Computed values

Calculations on the IrPt(10-10) surface (R-3m) (4.7 Å thick) with LDA yield a specific surface energy of 2.5 J/m2.
Calculations on the zinc-blende CdSe(110) surface (8.7 Å thick) with HSE06@PBE yield an electron affinity (EA) of 4.2 eV. Measurements on CdSe (P63mc) find an electron affinity of 4.95 eV (approximate value).
Calculations on a Vac_Al⁰ center (site 1 of 6) in Al6PAs5 (P3m1) (36-atom host supercell, chemical potentials taken from the elemental phases) with PBEsol+D3(BJ) (remark: doubtful: it includes the strain energy of another functional's geometry) yield an E_form of 3.9 eV.
With PBEsol, we obtain for a (100) film of WMoSi4 (about 8 Å thick ({001} on the underlying tetragonal axes), with Ge for the outermost Si) an average DOS within approximately ±0.2 eV of the Fermi level of 0.591 states/eV per atom.
Calculations on the SrNi2Ge2(101) surface (I4/mmm) (11.5 Å thick) with LDA (remark: doubtful: it includes the strain energy of another functional's geometry) yield a specific surface energy of 1.3 J/m2.
Calculations on a sheet of TiSnS2Se2 with r2SCAN (remark: doubtful) yield a vacuum work function of 6.0 eV.
Calculations on AgGaOS (Pmm2) with PBE+D3(BJ) yield a shear modulus (VRH average) of 18.92 GPa and a polycrystalline Young's modulus (Hill) of 52.79 GPa.
Calculations on the (110) surface of Pt2Mo-type VNi2 (Immm) (4.1 Å film) with MEAM (force field) yield a specific surface energy of 2.0 J/m2.
With PBEsol, we obtain for Sr2TiSnO6 (P4/mmm) a ΔH_f of -2.8 eV per atom.
With r2SCAN, we obtain for the NiIn2(101) surface (I4/mcm) (8.4 Å thick) (remark: doubtful: it includes the strain energy of another functional's geometry) a specific surface energy of 0.8 J/m2.
Calculations on bcc Fe with PBEsol yield a magnetic moment of 2.2 μB per atom. Measurements on it find a saturation moment per atom of 2.2 μB (bulk).
Calculations on the delta′-LiAl3(111) surface (Pm-3m) (11.6 Å thick) with PBE yield an average DOS within approximately ±0.2 eV of the Fermi level of 0.418 states/eV per atom.
With revPBE, we obtain for the w-BN(11-20) surface (3.8 Å thick) a calculated lowest direct bandgap of 2.760 eV. Experimentally, BN (hexagonal (h-BN), P63/mmc) has a smallest direct gap of 6.4 eV (film, 300 K, photocurrent spectroscopy).
Calculations on Zn6Se3Te2S (P1) with MACE-MPA-0 (machine-learned potential) yield a volume of 23 Å3/atom.
Calculations on a Vac_B⁰ center in AlBAs2 (P-4m2) (32-atom host supercell, chemical potentials taken from the elemental phases) with PBE+D3(BJ) (remark: doubtful: it includes the strain energy of another functional's geometry) yield an E_form of 1.2 eV.
Calculations on an In_i⁰ center in In2AlAs3 (I-4m2) (30-atom host supercell, chemical potentials taken from the elemental phases) with PBE yield an E_form of 2.7 eV.